CoFe5O8 (cobalt iron oxide) [C2/m]; r²SCAN+U; volume: 10.7 Å³ per atom
silver monoiodide [P6_3/mmc]; r²SCAN+rVV10; volume: 28.3 Å³ per atom; vs experiment: AgI (P6mm): volume 34.45 Å³/atom (diffraction)
LiMnO2 [P21/c]; r2SCAN; volume: 9.1 Å³ per atom; vs experiment: LiMnO2 (Pmmn): volume 9.17 Å³/atom (diffraction)
MgBeH4 (magnesium beryllium hydride) [Cmcm]; r2SCAN; volume: 8.9 Å³ per atom
CsSn2BS6 [P1]; r2SCAN; volume: 26.2 Å³ per atom
Sc-Pb compound Sc2Pb [P6_3/mmc]; r2SCAN; volume: 23.5 Å³ per atom
TlCu4S3 [P4/mmm]; r2SCAN; volume: 17.5 Å³ per atom
LaCuSeS [P1]; r2SCAN; volume: 21.9 Å³ per atom
nickel; r2SCAN; volume: 10.5 Å³ per atom; vs experiment: volume 10.94 Å³/atom (293 K, diffraction)
NaY2InS4 [P2/m]; r²SCAN+rVV10; volume: 24.2 Å³ per atom
strontium monoaluminate [I-4]; r2SCAN; volume: 14.6 Å³ per atom; vs experiment: SrAl2O4 (P21): volume 13.71 Å³/atom (diffraction)
GdZnIn [P63/mmc]; r2SCAN; volume: 22.9 Å³ per atom
strontium diiodide [Fm-3m]; r2SCAN; volume: 43.3 Å³ per atom; vs experiment: SrI2 (Pbca): volume 41.18 Å³/atom (diffraction)
TlCuMnO2 (thallium copper manganese oxide) [Ima2]; r2SCAN; volume: 15.5 Å³ per atom
Be5Al3B4 (beryllium aluminum boride) [P-43m]; PBE; volume: 9.7 Å³ per atom
CsAs4O6F [P1]; rev-vdW-DF2; volume: 18.7 Å³ per atom